1. hexagonal InNaO2 in P63/mmc: DFT-r2SCAN calculated density 4.614 g/cm³, average nearest-neighbor distance 2.135 angstrom, cell length a 3.313 angstrom, lattice parameter c 12.86 angstrom, mean distance d_avg of the 2 nearest atoms from the Na site 2.110 angstrom
2. rhombohedral ordered Ga0.5Sc0.25In0.25N in R-3m: DFT-PBEsol calculated density 6.930 g/cm³, average nearest-neighbor distance 2.176 angstrom, cell length a 3.123 angstrom, lattice parameter c 30.24 angstrom, mean distance d_avg of the 6 nearest atoms from the Ga site 2.151 angstrom
3. KAgBr2 in P4/mmm: DFT-PBEsol calculated density 4.554 g/cm³, average nearest-neighbor distance 3.027 angstrom, average distance from Ag to its 6 nearest neighbors 3.035 angstrom, average distance from K to its 6 nearest neighbors 3.035 angstrom
4. rhombohedral ordered CdS0.5Te0.5 in R3m: DFT-PBEsol calculated density 5.449 g/cm³, average nearest-neighbor distance 2.599 angstrom, cell length a 4.352 angstrom, lattice parameter c 21.43 angstrom, mean distance d_avg of the 4 nearest atoms from the Cd site 2.676 angstrom
5. Ti2AlC MAX phase in P63/mmc: DFT-PBEsol calculated density 4.107 g/cm³, average nearest-neighbor distance 2.285 angstrom, cell length a 3.037 angstrom, lattice parameter c 13.64 angstrom, mean distance d_avg of the 12 nearest atoms from the Al site 2.954 angstrom; vs experiment: density 4.1 g/cm³ (211 MAX phase), a = 3.063, c = 13.645 Å (powder, X-ray diffraction)
6. antifluorite Rb2S in Fm-3m, +1.6% biaxial strain in the (001) plane: DFT-PBEsol calculated density 2.957 g/cm³, average nearest-neighbor distance 3.333 angstrom, shortest S–X distance (X in the first shell) 3.333 angstrom, distance from S to its farthest first-shell neighbor 3.333 angstrom, out-of-plane strain ε⊥ for the (001) orientation -1.108 %; vs experiment: unstrained Rb2S (Fm-3m): density 2.913 g/cm³
7. K4BeP2 in R-3m: DFT-PBEsol calculated density 1.720 g/cm³, average nearest-neighbor distance 2.720 angstrom, cell length a 5.513 angstrom, lattice parameter c 25.01 angstrom, mean distance d_avg of the 2 nearest atoms from the Be site 1.990 angstrom; vs experiment: a = 5.588, c = 25.132 Å
8. vacancy-ordered double perovskite Rb2TeBr6: DFT-r2SCAN calculated density 4.031 g/cm³, average nearest-neighbor distance 2.964 angstrom, cell length a 10.86 angstrom, mean distance d_avg of the 6 nearest atoms from the Te site 2.714 angstrom; vs experiment: a = 10.713 Å (X-ray diffraction)
9. L12 ScPt3: DFT-PBEsol calculated density 16.94 g/cm³, average nearest-neighbor distance 2.795 angstrom, cell length a 3.953 angstrom, mean distance d_avg of the 12 nearest atoms from the Sc site 2.795 angstrom; vs experiment: a = 3.954 Å (Cu3Au type)
10. Ti2CGa MAX phase in P63/mmc: DFT-PBEsol calculated density 5.522 g/cm³, average nearest-neighbor distance 2.271 angstrom, cell length a 3.044 angstrom, lattice parameter c 13.30 angstrom, mean distance d_avg of the 12 nearest atoms from the Ga site 2.926 angstrom; vs experiment: a = 3.07, c = 13.52 Å (MAX phase)
11. orthorhombic ordered Hf0.5Zr0.5Ni2Si2 in Cmmm: DFT-PBEsol calculated density 7.688 g/cm³, average nearest-neighbor distance 2.369 angstrom, cell length a 5.266 angstrom, b-axis lattice constant 9.613 angstrom, lattice parameter c 5.263 angstrom, average distance from Zr to its 16 nearest neighbors 2.957 angstrom
12. tetragonal CdLiPS4 in I-4: DFT-PBEsol calculated density 2.881 g/cm³, average nearest-neighbor distance 2.170 angstrom, cell length a 5.927 angstrom, lattice parameter c 9.140 angstrom, mean distance d_avg of the 4 nearest atoms from the Cd site 2.526 angstrom